orthorhombic SiSe2, after r2SCAN+rVV10 structural relaxation by G₀W₀@r2SCAN → computed least direct gap 3.71 eV
wurtzite ZnO (P63mc) by B3LYP → isotropic shear modulus 49.9 GPa, isotropic Young's modulus 133 GPa, isotropic Poisson's ratio 0.338, elastic constant C11 208 GPa, elastic constant C12 111 GPa, elastic constant C13 93.3 GPa [measured: shear modulus = 45.6 GPa (polycrystal, 298 K), Young's modulus = 125 GPa (ceramic, approximate, extrapolated to zero porosity, ultrasonic velocity), Poisson's ratio = 0.35, C11 = 209.6 GPa (wurtzite), C12 = 117.7 GPa (hexagonal), C13 = 106.1 GPa (hexagonal)]
β-Ti3Au by r2SCAN+rVV10 (remark: in its own antiferromagnetic order) → magnetic moment 0.0 μB/atom
Nowotny chimney-ladder Mn15Si26 by vdW-DF-cx → volume 12 Å³/atom [measured: volume = 12.18 Å³/atom (diffraction)]